Simulation summary

GGA-PBE run on Zn2ZrTiO6 [C2/m, monoclinic], (001) plane strained biaxially by -1% finished: calculated band gap E_g = 2.26 eV
PET-MAD-S 1.6 (machine-learned potential) run on fcc Al, fcc (A1) input geometry finished: atomic volume = 15.9 Å3/atom; vs expt.: volume 16.60 Å³/atom (diffraction)
rVV10 run on TiSnSe4 [Pmc21, orthorhombic] finished: ρ = 5.288 g/cm³, mean nearest-neighbour (NN) spacing = 2.630 Å
GGA-PBE run on InAlAsSb [Pmm2, orthorhombic], (100) plane strained biaxially by -1.5% finished: strain-induced change in total energy = 4.648 meV/atom, average in-plane stress (tensile positive) = -1.556 GPa
GGA-PBE run on CuGaAsCl [I212121, orthorhombic], (100) plane strained biaxially by -0.8% (remark: doubtful: the gap is so narrow that the bands may be inverted) finished: hole effective mass (harmonic mean over directions) = 0.967 m₀
GGA-PBEsol run on RbLiF2 [C2/c, monoclinic] finished: average electron effective mass = 0.54 m₀
non-SCC DFTB (tight binding) run on 3C-SiC [F-43m, cubic] finished: atomic volume = 10.5 Å3/atom; vs expt.: volume 10.35 Å³/atom (diffraction)
PBEsol+SOC run on LiRuPb2 [Fm-3m, cubic] finished: atomic volume = 18.7 Å3/atom
PBE0@PBE run on Ge3Si3N8 [Imm2, orthorhombic] finished: calculated E_g (direct) = 3.967 eV
GGA-PBEsol run on MnPtP [F-43m, cubic] finished: magnetic moment per atom = 1.33 μB/atom
PET-OMAD-S (machine-learned potential) run on In4Al2N5P [Cm, monoclinic] (remark: without LO-TO splitting) finished: highest Γ-point phonon frequency = 654 cm^-1
SevenNet-l3i5 (machine-learned potential) run on LuScTi2O7 [C2/m, monoclinic] finished: atomic volume = 13.9 Å3/atom